{"formula": "Ge3 N8 Si3", "sg": "R3", "xc": "DFT (PBE)", "bulk modulus [GPa]": 218}
{"formula": "C (carbon)", "case": "two-dimensional crystal, uniaxial strain εyy = -0.5%, y in-plane and ⊥ shortest lattice vector", "xc": "HSE06 hybrid DFT", "remark": "doubtful", "work function [eV]": 4.29}
{"formula": "SnP (tin monophosphide)", "sg": "P63/mmc", "case": "optimized from the NiAs prototype", "xc": "DFT-LDA", "remark": "doubtful: it includes the strain energy of another functional's geometry", "energy relative to the I4mm structure [meV/atom]": 80.58}
{"formula": "niobium molybdenum carbide (Nb3Mo3C4)", "sg": "P4mm", "case": "at 2.5 GPa", "xc": "PET-OMat-S (machine-learned potential)", "volume [Å³ per atom]": 12.3}
{"formula": "LaScO3 (lanthanum scandium oxide)", "sg": "P21/m", "xc": "MACE-MPA-0 (machine-learned potential)", "remark": "without LO-TO splitting", "highest zone-center phonon frequency [cm⁻¹]": 581}
{"formula": "Sr2RuSnO6", "sg": "C2/m", "case": "+1% biaxial strain in the (100) plane", "xc": "DFT (PBE)", "longest distance from O to its first shell of neighbours [Å]": 2.115, "strain normal to the (100) plane [%]": -0.721}
{"formula": "B1 Cu1 Ga1 Te4", "sg": "I-4", "xc": "PBEsol+D3", "density of states within about 0.2 eV of the Fermi level [states/eV per atom]": 0.392}
{"formula": "Cl2 Mn1 Na4 Te2", "sg": "I4/mmm", "xc": "SevenNet-l3i5 (machine-learned potential)", "remark": "not the ground state", "bulk modulus [GPa]": 18}
{"formula": "cobalt palladium nickel silicide (CoPdNi2Si8)", "sg": "Cm", "case": "at 6 GPa", "xc": "SCAN", "density of states within about 0.4 eV of the Fermi level [states/eV per atom]": 0.168}
{"formula": "Ba2FeTaO6 (barium iron tantalate)", "sg": "P4/mmm", "case": "at 12 GPa", "xc": "PBE+U", "net magnetic moment [μB per atom]": 0.49}
{"formula": "C1 In1 S1 Sc1", "sg": "P3m1", "xc": "PBE+D3(BJ)", "bulk modulus [GPa]": 62}
{"formula": "Cs2ClI", "sg": "R-3m", "xc": "DFT (PBEsol)", "elastic constant C13 [GPa]": 10.01, "elastic constant C33 [GPa]": 16.28, "elastic constant C44 [GPa]": 9.65, "Poisson's ratio (Hill average)": 0.299, "longitudinal speed of sound in a polycrystal [km/s]": 2.322, "transverse speed of sound in a polycrystal [km/s]": 1.244}
{"formula": "Ta5TiC3Si3", "sg": "Cm", "case": "-2.25% biaxial strain in the (001) plane", "xc": "RPBE", "density of states within about 0.4 eV of the Fermi level [states/eV per atom]": 0.400}
{"formula": "Cu (copper)", "sg": "Fm-3m", "xc": "GFN1-xTB (tight binding)", "volume [Å³ per atom]": 14.0, "observed": "volume 11.58 Å³/atom (diffraction)"}
{"formula": "L12 Fe3Ga", "sg": "Pm-3m", "case": "-2.4% uniaxial strain along [001], other dimensions held", "xc": "DFT (PBE)", "theoretical band gap [eV]": 0.00}
{"formula": "GeS (germanium(II) sulfide)", "case": "two-dimensional crystal", "xc": "DFT (PBE)", "remark": "doubtful: it relaxed to a cell whose proportions differ from the given one's by over 8%", "electron affinity [eV]": 3.35}
{"formula": "Se3 Te1 W2", "sg": "P3m1", "case": "uniaxially strained by -3% along [11-20], zero transverse strain", "xc": "rev-vdW-DF2", "remark": "doubtful", "mean electron effective mass [electron masses]": 0.43}
{"formula": "zincblende aluminum monophosphide", "sg": "F-43m", "case": "biaxial ε∥ = -1.2%, (110) plane", "xc": "DFT (PBE)", "volume [Å³ per atom]": 20.6}
{"formula": "As1 Bi1 Mg5 P2 Zn1", "sg": "Amm2", "xc": "DFT (PBEsol)", "remark": "doubtful: the gap is so narrow that the bands may be crossed or inverted", "theoretical smallest direct gap [eV]": 0.500}
{"formula": "Mg1 S1 Se1 Zn1", "sg": "P3m1", "xc": "HSE06@PBE", "theoretical band gap [eV]": 3.06}
{"formula": "Al1 As4 B1 Ga2", "sg": "P3m1", "case": "uniaxial strain ε = -1.5% along [1-100]", "xc": "r2SCAN+D3(BJ)", "energy relative to the unstrained cell [meV/atom]": 1.927, "uniaxial stress, positive in tension [GPa]": -2.044}
{"formula": "magnesium zinc cobalt oxide (MgZn4CoO6)", "sg": "P3m1", "xc": "RPBE", "remark": "not the ground state", "net magnetic moment [μB per atom]": 0.25}
{"formula": "PtAgGa4 intermetallic", "sg": "P4/mmm", "xc": "DFT-LDA", "remark": "doubtful: it includes the strain energy of another functional's geometry", "formation energy [eV per atom]": -0.04}
{"formula": "Ga2AlP2N", "sg": "P3m1", "xc": "PET-OMat-S (machine-learned potential)", "bulk modulus [GPa]": 89}